With MS2, we obtain for Cd2 Sb2 Sr1 [P$\bar{3}$m1, trigonal] a volume of 30.1 Å³ per atom. When Cd2 Sb2 Sr1 (P-3m1) is measured, the volume is 30.04 Å³/atom (diffraction). Calculations on α-VIr [Cmmm, orthorhombic] with optB88-vdW yield a volume of 13.8 Å³ per atom. In the lab, it shows a volume of 13.67 Å³/atom (diffraction). Calculations on EuB6 [Pm-3m] with BLYP yield a volume of 10.5 Å³ per atom. Experimentally, it has a volume of 10.51 Å³/atom (diffraction). With rev-vdW-DF2, we obtain for cubic Laves phase LuAl$_{2}$ [Fd$\bar{3}$m, cubic] a volume of 19.1 Å³ per atom. Calculations on calcite-type VBO3 [R-3c] with optB86b-vdW yield a volume of 8.9 Å³ per atom. When it is measured, the volume is 8.64 Å³/atom (diffraction). With LAK, we obtain for C11b WSi$_{2}$ a volume of 13.6 Å³ per atom. When it is measured, the volume is 13.48 Å³/atom (diffraction). With r2SCAN+rVV10, we obtain for Au2 Ho1 [I4/mmm, tetragonal] a volume of 20.1 Å³ per atom. Experimentally, it has a volume of 20.15 Å³/atom (diffraction). Calculations on Ge1 Hf1 O4 [I4$_{1}$/a, tetragonal] with PBE yield a volume of 10.6 Å³ per atom. When it is measured, the volume is 10.34 Å³/atom (diffraction). With RPBE, we obtain for LBO (LiB$_{3}$O$_{5}$) (remark: it relaxed far from the starting structure) a volume of 10.1 Å³ per atom. When it is measured, the volume is 8.98 Å³/atom (173 K, diffraction). With HSEsol, we obtain for spinel FeCr$_{2}$S$_{4}$ [Fd$\bar{3}$m, cubic] a volume of 17.5 Å³ per atom. Experiment gives it a volume of 17.83 Å³/atom (diffraction). With PBEsol, we obtain for CaCu5-type LaNi$_{5}$ a volume of 13.7 Å³ per atom. Measurements on it find a volume of 14.42 Å³/atom (diffraction). Calculations on O7 Ti4 [P$\bar{1}$, triclinic] with LDA yield a volume of 10.1 Å³ per atom. In the lab, it shows a volume of 10.57 Å³/atom (diffraction).